With SCAN+rVV10, we obtain for Sc2PdSb3 (scandium palladium antimonide) (P-4m2) ((001) biaxial strain, ε = -1.5%) a volume of 22.0 Å3/atom.
Calculations on half-Heusler GeNiTi (uniaxial [111] strain of +2.4%) with SCAN yield a volume of 14.8 Å3/atom.
Calculations on ZrMo5 (Cmmm) with PBEsol yield a volume of 16.1 Å3/atom.
With PET-OMAD-S (machine-learned potential), we obtain for InGa5B2P8 (R3m) (-0.8% uniaxial strain along [0001]) a volume of 18.4 Å3/atom.
Calculations on C28H20N2O2S2 (P21/c) (under 1.5 GPa pressure) with r2SCAN+D3(BJ) yield a volume of 9.0 Å3/atom. Measurements on C28H20N2O2S2 (P21/c) at ambient pressure find a volume of 10.08 Å³/atom (123 K, diffraction).
With N12, we obtain for PbCuO2 (lead copper oxide) (Cmmm) a volume of 13.7 Å3/atom.
Calculations on Sr2BaNbO6 (strontium barium niobium oxide) (C2/m) with MACE-MPA-0 (machine-learned potential) yield a volume of 17.0 Å3/atom.
With PBE, we obtain for the La-Co-Al compound LaCoAl2 (Cmcm) a volume of 19.7 Å3/atom.